DFT results

| compound | space group | case | functional | theoretical band gap Eg [eV] | lab value |
|---|---|---|---|---|---|
| MnFe2Ni3 | Pmmm, no. 47 | -0.75% biaxial strain in the (100) plane | PBEsol | 0.00 | - |
| Be4I5Br3 | P1, no. 1 | - | HSE06@PBE | 5.32 | - |
| GaSbO4 | P3121 | - | HSE06@PBE | 3.89 | - |
| Zr2SeTe3 | P3m1 | at 6 GPa | HSE06 | 0.00 | - |
| AuAlTe2 | P3m1, no. 156 | - | PBE | 0.00 | - |
| K4NaCl5 | R-3m, no. 166 | +2.4% biaxial strain in the (0001) plane | r²SCAN | 5.47 | - |
| CdIn2Te4 | Ama2 | - | LDA | 0.23 | CdIn2Te4 (I-4): band gap 1.27 eV (optical absorption) |
| Ba2TeO5 | C2/c, no. 15 | - | PBE | 2.44 | - |
| TlAg3Se2 | C2/m | -0.8% biaxial strain in the (001) plane | HSE06@PBE | 1.01 | - |
| GeSnO3 | Pm-3m, no. 221 | - | PBE | 1.67 | - |
| α-Sc | - | +1.5% biaxial strain in the (10-10) plane | PBEsol | 0.00 | unstrained Sc (P63/mmc): band gap 0 eV (a metal, no gap) |
| TaSe2 | P63/mmc | - | LDA (VWN) | 0.00 | band gap 0 eV (a metal, no gap) |